Computed values

Compound  Symmetry  System  Theory  Theoretical smallest direct gap [eV]  observed
CuTaS3  Pnma  +2% (001) biaxial strain, out-of-plane dimension fixed  r2SCAN0  2.170  CuTaS3 (Pnma): optical gap = 1.0 eV (roughly, at an unstated temperature, by diffuse reflectance, on a powder)
hafnium silicate  Cmmm  -  HSE06@PBE  3.708  -
ordered Mg0.5Zn0.5O  P4/nmm  -  HSE06@PBE  4.321  Mg0.5Zn0.5O (alloy, P63mc): band gap = 4.5 eV (film)
yttrium scandate  P3m1  -  GW (G0W0@PBE)  5.939  -
sodium bismuth sulfide  Fdd2  -  HSE06@PBE  1.440  NaBiS2 (alloy, Fm-3m): band gap = 1.4 eV (nanostructure, optical absorption)
ordered W0.5Mo0.5S1.75Se0.25  P3m1  under an applied pressure of 1.5 GPa  r2SCAN+D3(BJ)  1.279  -
ordered Cd0.5Zn0.5Te  Cm  biaxially strained by +1.5% in the (001) plane  r2SCAN  1.337  -
cubic BaTiO3  Pm-3m  +1.6% biaxial strain in the (001) plane  GW (G0W0@PBE)  3.066  unstrained BaTiO3 (Pm-3m): band gap = 3.41 eV (thermal gap from high-temperature equilibrium conductivity (above 600 C), conductivity minimum vs PO2)
TeGeO4  Cmmm  -  r2SCAN  1.903  -
MgSO  R3m  +1.6% (0001) biaxial strain, out-of-plane dimension fixed  HSE06  0.742  -
spinel zinc aluminum selenide  -  -  r2SCAN  2.040  ZnAl2Se4 (I-4): band gap = 3.5 eV (single crystal, 298 K)
zirconium tetrachloride  P2/c  uniaxial strain ε = -2.4% along [100]  HSE06@PBE  5.245  -
wurtzite aluminum phosphide  -  uniaxial strain ε = +3% along [11-20]  HSE06  2.910  unstrained AlP (cubic, F-43m): smallest direct gap = 3.6 eV (4.2 K, at Γ point)
Ba2ZrTiO6  Fm-3m  -  revTPSS  2.502  -
1T-SnSSe  -  -  GW (G0W0@PBE)  1.806  -
In2GaAs3  I-4m2  -  r2SCAN  0.236  -
ordered Hf0.25Ti0.75O2  Cmmm  biaxially strained by +4.5% in the (010) plane  PBE  1.845  -
La2PbSnO6  R-3  -  PBE+U  2.997  -
ordered Mg0.25Cd0.5Hg0.25Te  Pm  uniaxial strain ε = -2.25% along [010]  PBE+D3(BJ)  0.773  -
edgarbaileyite (Hg6Si2O7)  -  biaxially strained by -1% in the (010) plane  HSE06@PBE  2.797  -
ordered MoS0.25Se1.75  P3m1  biaxially strained by -2% in the (0001) plane  HSE06@PBE  1.616  -
BiSb3S6  -  ultrathin sheet  HSE06@PBE  1.480  -
ordered Ba0.5Sr0.5F2  P4/mmm  -  TPSS  7.108  -
AlBNP  P3m1  +2% (0001) biaxial strain, out-of-plane dimension fixed  HSE06@PBE  1.987  -
ordered Sn0.5Si0.5O2  Cmmm  biaxially strained by -0.75% in the (010) plane  PBEsol  2.257  -
ordered HfTe0.5Se0.5S  -  ultrathin sheet, both in-plane lattice constants changed by +1%  PBEsol  0.604  -
theta-alumina  -  -  r2SCAN  5.856  Al2O3 (α, R-3c): band gap = 8.7 eV (single crystal)
K3Cl2I  P-6m2  -  HSE06@PBE  4.285  -
ordered CdSe0.25Te0.75  P3m1  -  HSE06@PBE  1.022  -
Hf2SnO6  Immm  -  rSCAN  2.644  -
rutile-type calcium bromide  -  -  HSE06@PBE  5.687  -
MoSTe  R3m  under an applied pressure of 1 GPa  TASK  1.696  -